We ran GGA-PBEsol on Al2PSb in P3m1 and found that its ΘD (elastic) is 355.7 K.
When zinc-blende GaSb in F-43m (+1% biaxial strain in the (001) plane) is calculated with PET-MAD-S 1.6 (machine-learned potential) (remark: without LO-TO splitting), the highest phonon wavenumber at q = 0 (without LO–TO splitting) is 218 1/cm. Experiment gives unstrained GaSb (zinc blende, F-43m) a highest zone-centre phonon of 225.6 cm⁻¹ (Raman scattering).